Computed values

[r²SCAN] NaCl-type LuS: V/N = 19.3 Å³/atom; vs measured: volume = 19.12 Å³/atom (diffraction)
[r²SCAN] tetragonal BaNb₇O₉ [P4/mmm]: density ρ = 7.04 g/cm³, E_compound − E_competing phases = -3 meV atom⁻¹, cohesive energy E_c = 6.79 eV/atom, total density of states (TDOS) at E_F = 0.21 per eV per atom
[r²SCAN+DMFT at 600 K with no U on the anions] tetragonal O₉SrV₄ [P4/n]: DMFT absorption onset (α = 5 μm⁻¹) in the insulating state = 1.8 eV, DMFT solar absorptance of a 200 nm film = 36.7 %, DMFT-calculated linear absorption coefficient for 633 nm light = 5.6 per μm, DMFT reflectance at 633 nm = 14 %, paramagnetic-phase gap from DMFT optics = 1.2 eV
[r²SCAN] tetragonal BLiO₂ [I4̄2d]: total magnetic moment per atom = 0.00 μ_B/atom
[HSE] monoclinic O₂P₂S₆Sr₃ [C2/m]: computed direct band gap = 2.87 eV, density ρ = 3.25 g/cm³, E_compound − E_competing phases = 137 meV atom⁻¹
[r²SCAN] orthorhombic ordered Sc₀.₂₅Al₀.₇₅N [Pmn2₁]: r2SCAN-calculated ε_inf = 4.81
[HSE] Ag2Ga2SeS3 [C2]: computed direct band gap = 2.03 eV, bandgap calculated with spin–orbit coupling (SOC) = 2.02 eV
[r²SCAN] LaFeSi [P4/nmm]: formation energy = -0.48 eV/atom
[HSE] γ-AlBaF₅: computed band gap = 9.94 eV
[r²SCAN+rVV10] kesterite Ag2ZnGeS4 [I-4]: V/N = 21.1 Å³/atom
[r²SCAN with independent particles and HSE06's gap, at long wavelengths] orthorhombic Al₂O₅Sr₂ [Pbca], gap: HSE06, wavelength: 589, thickness: 500: long-wavelength refractive index (IPA) = 1.71, long-wavelength birefringence in the independent-particle approximation = 0.017
[r²SCAN] tetragonal NiZnZr₄ [I422]: K_0 = 114 GPa
[HSE] rhombohedral Ca₃I₈Na₂ [R3̄m] (remark: without LO-TO splitting): highest optical phonon frequency at Γ = 209 cm-1
[HSE] Ba3In3N5 [C2/c]: computed band gap = 1.69 eV
[r²SCAN] calcium ferrite-type In₂O₄Sr, gap: G0W0, wavelength: 589, thickness: 500: computed Kane parameter E_p for the transition across the lowest direct bandgap = 0.00 eV
[r²SCAN] Mg8V5O16 [C2/m]: formation energy = -2.77 eV/atom
[r²SCAN] GaAlSb2 [R3m]: r2SCAN-calculated ε_inf = 12.50
[r²SCAN] orthorhombic Nb₅Ti [Cmmm]: E_p,mid/E_p,max of the three principal plasma energies = 0.83, solar absorption efficiency of a flat surface = 31 %, luminous transmittance in daylight (200 nm film) = 0.00 %, localised surface plasmon Q factor (−ε_1/ε_2) for 555 nm light = 0.01, reflectivity at 555 nm = 52 %, reflectance difference between polarizations at 555 nm = 1 points
[r²SCAN] garnet-type Ge₃O₁₂Sr₃Y₂: V/N = 14.1 Å³/atom
[r²SCAN] lithiated spinel LiMnO₂: formation energy = -2.19 eV/atom; vs measured: formation enthalpy = -836.3 kJ/mol
[r²SCAN0] monoclinic Ba₂O₈Si₃ [P2₁/c]: computed direct band gap = 7.39 eV, density ρ = 3.99 g/cm³, E_compound − E_competing phases = 0 meV atom⁻¹; vs measured: density = 3.93 g/cm³
[DD-r²SCANH with spin-orbit coupling] monoclinic HgMg₂Te₃ [Cc]: computed band gap = 2.21 eV
[r²SCAN] K3GaS3 [P21/c]: formation energy = -1.33 eV/atom
[r²SCAN] Ti4CN [Imma]: Fermi velocity (RMS average) = 2.87 10⁵ m/s, Drude plasma frequency for E ∥ a = 2.82 eV, b-axis plasma frequency = 2.78 eV, c-axis plasma frequency = 2.74 eV
[r²SCAN] trigonal C₂K₂Pt [P3̄m1], (213̄0) surface plane: E_surf = 0.38 J m⁻²
[r²SCAN+rVV10] AgCuSnTe3 [P21/m]: mean imaginary relative permittivity ε″ due to interband transitions in the 800–2500 nm range = 31.6, ⟨σ_abs⟩/V over the 700–1350 nm band for a small sphere in H₂O = 7.2 μm² per μm³, ⟨σ_abs⟩/V over the 400–700 nm band for a small sphere in H₂O = 14.9 μm² per μm³
[AMSET without the carriers' screening of phonons (r²SCAN's bands fitted to HSE06's, with spin-orbit coupling)] orthorhombic AgGaS₃Zn [C222], temperature: 300, bands: hse06, carriers: holes, doping: 19: μ_h (AMSET, 300 K) = 28 cm2/V·s, AMSET hole mobility along the second-best axis at 300 K = 28 cm2/V·s, polar optical phonon (POP) fraction of intrinsic hole scattering at 300 K = 94 %, intrinsic hole–polar-phonon scattering rate at 300 K = 61.4 per ps, hole drift mobility μ computed using AMSET at a carrier density of 10¹⁹ cm⁻³ and 300 K = 16 cm2/V·s, AMSET electrical conductivity at 300 K for a hole concentration of 10¹⁹ cm⁻³ = 26 S/cm
[r²SCAN] pyrite-type MgSe2 [Pa-3]: lattice thermal conductivity along the most conductive direction at 300 K (BTE, r2SCAN) = 6.42 W/mK
[r²SCAN] tetragonal Cd₃Ti₄ [I4/mmm], (103) surface plane: electron work function = 3.98 eV
[DD-r²SCANH with spin-orbit coupling] trigonal Mg₄O₉Sb₂ [P3̄c1]: DD-r²SCANH E_g(min. direct) − E_g(fundamental) = 0.00 eV
[r²SCAN+rVV10] Cu2ZnSnTe3Se [Cm], (010) surface: E_surf = 0.51 J m⁻²
[r²SCAN] RhCu2Al7 [P4/mnc], (116) surface: E_surf = 1.49 J m⁻²